First-principles data

Crystal & Space group & System & measured & Method & Remark & Result \\
\hline
NaAlI$_{4}$ & I$\bar{4}$ & - & - & r2SCAN+rVV10 & - & average electron effective mass 0.45 m0 \\
Ba$_{4}$Nb$_{2}$O$_{9}$ & P6$_{3}$/m & Nb-site Ta, 1 in 4 & - & HSE06 & doubtful: it includes the strain energy of another functional's geometry & substitution energy E$_{sub}$ -0.6 eV \\
ZrTe3 & P21/m & sheet, 1 layer & - & rVV10 & - & cleavage energy E$_{cl}$ 0.4 J m⁻² \\
Ru3RhAl4 & I4/mmm & (100) surface, 4.2 Å film & - & HISS & - & theoretical energy band gap 0.0 eV \\
La$_{3}$PAs$_{2}$ & Immm & - & - & HSE06 & doubtful: the gap is so narrow that the bands may be crossed or inverted & theoretical energy band gap 0.1 eV \\
Ni & Fm$\bar{3}$m & - & - & PBEsol+DMFT & - & largest long-lived d-shell local moment in the paramagnetic state 0.309 Bohr magnetons; highest instantaneous on-site magnetic moment of the d electrons 1.038 Bohr magnetons \\
Pt$_{4}$Ti$_{3}$PdSi$_{2}$Ge$_{2}$ & I4mm & - & - & r²SCAN & - & mean atomic volume 16 Å³/atom \\
W$_{8}$Cr & I4/mmm & - & - & optB86b-vdW & - & average DOS within approximately ±0.2 eV of the Fermi level 0.504 states/eV per atom \\
AlCu & P2$_{1}$/m & - & - & HSE06 & - & average DOS within approximately ±0.2 eV of the Fermi level 0.217 states/eV per atom; Fermi-surface average of v$_{F}$ 11.69 10⁵ m/s \\
FeNi2 & P-62m & (10-10) surface, 5.9 Å film & - & r²SCAN & - & total magnetic moment per atom 1.5 Bohr magnetons per atom \\
UReB$_{3}$ & P6$_{3}$/mmc & - & a = 5.083, c = 5.095 Å (diffraction) & r²SCAN & - & cell length a 5.062 Å; unit cell dimension c 5.096 Å \\
Ga$_{2}$BAs$_{2}$Sb & Imm2 & (100) facet, 3.9 Å film & - & r²SCAN & - & valence band maximum below the vacuum level 5.4 eV \\